Calculated properties

Calculations on C15 ZrV2 (-1.2% isotropic strain within the (001) plane) with AM05 yield a volume of 16.0 Å³ per atom. Measurements on unstrained ZrV2 (Fd-3m) find a volume of 17.23 Å³/atom (diffraction).

Calculations on Sr2HfSnO6 [P4/m] with CHGNet 0.3.0+D3(BJ) (machine-learned potential) yield a volume of 13.6 Å³ per atom.

With DFT (PBEsol), we obtain for PbAs2O6 [P-31m] (at 7.5 gigapascals) a volume of 12.0 Å³ per atom.

With MACE-MPA-0 (machine-learned potential), we obtain for NbNiAl2 [Fm-3m] (at 4.5 gigapascals) a volume of 13.7 Å³ per atom.